HSE06 run on α-CsCl (Pm-3m) finished: cell parameter a = 4.175 Å [experiment: a = 4.11 Å (CsCl type, form stable below 445 C)]
LAK run on cubic elemental sodium (Im-3m, cubic) finished: volume per atom = 37.0 Å³/atom [experiment: volume = 37.71 Å³/atom (5 K, diffraction)]
revPBE+D3 run on CsTa3O6(SeO3)2 (P-3m1) finished: volume per atom = 16.1 Å³/atom [experiment: volume = 15.47 Å³/atom (293 K, diffraction)]
PBE0 run on M'-yttrium orthotantalate finished: cell parameter a = 5.110 Å, b-axis lattice constant = 5.473 Å, length of lattice vector c = 5.292 Å, β = 96.47 deg [experiment: a = 5.109, c = 5.296 Å (powder, synchrotron X-ray diffraction, on the paper's own axes)]
PBE0 run on tetragonal zinc manganese oxide (I41/amd, tetragonal) (remark: the highest polar mode's) finished: TO phonon frequency at Γ = 625 1/cm
r2SCAN run on huntite-type gadolinium ferroborate finished: E_f = -2.40 eV per atom
revTPSS run on rhombohedral sodium indate (R-3m, rhombohedral) finished: cell parameter a = 3.251 Å, length of lattice vector c = 16.484 Å [experiment: a = 3.235, c = 16.35 Å (CsCl2I type)]
BEEF-vdW run on hexagonal Ni13Nd3B2 (P6/mmm, hexagonal) finished: E_f = -0.37 eV per atom